Simulation summary

With HSE06, we obtain for the point defect V_Ba⁰ in BaAu2SiSe4 (I222) (calculated in a cell of 32 atoms) a calculated largest eigenvalue gap in the neighborhood of the Fermi level of 1.528 eV and a calculated energy separation between the highest filled and lowest empty states of 0.000 eV.
Calculations on CdZn3O4 (Pm) with HSE06 yield a calculated largest eigenvalue gap in the neighborhood of the Fermi level of 1.878 eV and a calculated energy separation between the highest filled and lowest empty states of 1.878 eV. Experiment gives CdZn3O4 (alloy, P63mc) a band gap of 2.46 eV (film, near-band-edge luminescence).
With HSE06, we obtain for the point defect Fe_Si in MgSiO3 ilmenite (dopant: Fe, 12.5%) (remark: doubtful: the result may owe much to the strain of another method's geometry) a calculated largest eigenvalue gap in the neighborhood of the Fermi level of 3.402 eV and a calculated energy separation between the highest filled and lowest empty states of 3.402 eV. Measurements on undoped MgSiO3 (enstatite, Pbca) find a band gap of 8.8 eV (300 K, normal-incidence specular reflectance).
Calculations on the strontium calcium aluminum oxide SrCaAl4O8 (Imm2) with optPBE-vdW yield a calculated largest eigenvalue gap in the neighborhood of the Fermi level of 4.506 eV and a calculated energy separation between the highest filled and lowest empty states of 4.506 eV.
Calculations on the point defect Sn_P (site 1 of 5) in Ga5AlP5As (P3m1) (site fraction 1/15) with r2SCAN yield a calculated largest eigenvalue gap in the neighborhood of the Fermi level of 0.962 eV and a calculated energy separation between the highest filled and lowest empty states of 0.000 eV.
With HSE06, we obtain for Al substituting for Hg (site 3 of 4) in MgHg4Te5 (Cm) (1 in 12) a calculated largest eigenvalue gap in the neighborhood of the Fermi level of 0.335 eV and a calculated energy separation between the highest filled and lowest empty states of 0.000 eV.
Calculations on TlAt (Fm-3m) with r²SCAN+rVV10 yield a calculated largest eigenvalue gap in the neighborhood of the Fermi level of 1.796 eV and a calculated energy separation between the highest filled and lowest empty states of 1.796 eV.
Calculations on Mg2SiO4 (P-3m1) with HISS yield a calculated largest eigenvalue gap in the neighborhood of the Fermi level of 7.821 eV and a calculated energy separation between the highest filled and lowest empty states of 7.821 eV. As measured, Mg2SiO4 (forsterite, Pnma) has a band gap of 8.7 eV (300 K, normal-incidence specular reflectance).
Calculations on the strontium bismuth oxide Sr2Bi2O5 (Pnma) with r²SCAN-L yield a calculated largest eigenvalue gap in the neighborhood of the Fermi level of 2.501 eV and a calculated energy separation between the highest filled and lowest empty states of 2.501 eV.
With HSE06, we obtain for the scandium aluminum nitride Sc6AlN7 (R-3) a calculated largest eigenvalue gap in the neighborhood of the Fermi level of 1.205 eV and a calculated energy separation between the highest filled and lowest empty states of 1.205 eV.
Calculations on the chromium gallium titanium selenide Cr3GaTiSe8 (R3m) with HSE06 yield a calculated largest eigenvalue gap in the neighborhood of the Fermi level of 0.707 eV, a calculated energy separation between the highest filled and lowest empty states of 0.707 eV and a maximum local spin moment of 3.145 μB.
Calculations on the point defect Na_K⁰ (site 1 of 2) in potassium sodium gallium iodide K2NaGaI4 (P2/m) (calculated in a cell of 32 atoms) with r2SCAN yield a calculated largest eigenvalue gap in the neighborhood of the Fermi level of 3.315 eV and a calculated energy separation between the highest filled and lowest empty states of 3.315 eV.
Calculations on Ga2Al2As3Sb (Cm) with revM06 yield a calculated largest eigenvalue gap in the neighborhood of the Fermi level of 2.341 eV and a calculated energy separation between the highest filled and lowest empty states of 2.341 eV.
Calculations on CaZn2TeO6 (R3) with LDA yield a calculated largest eigenvalue gap in the neighborhood of the Fermi level of 2.099 eV and a calculated energy separation between the highest filled and lowest empty states of 2.099 eV.
Calculations on wurtzite MgSe (P63mc) with SOGGA yield a calculated largest eigenvalue gap in the neighborhood of the Fermi level of 2.479 eV and a calculated energy separation between the highest filled and lowest empty states of 2.479 eV. Experiment gives MgSe (zincblende, F-43m) a band gap of 4.0 eV.
Calculations on the copper cadmium tin telluride Cu2CdSnTe4 (I-42m) with HSE06 (remark: doubtful) yield a calculated largest eigenvalue gap in the neighborhood of the Fermi level of 0.771 eV.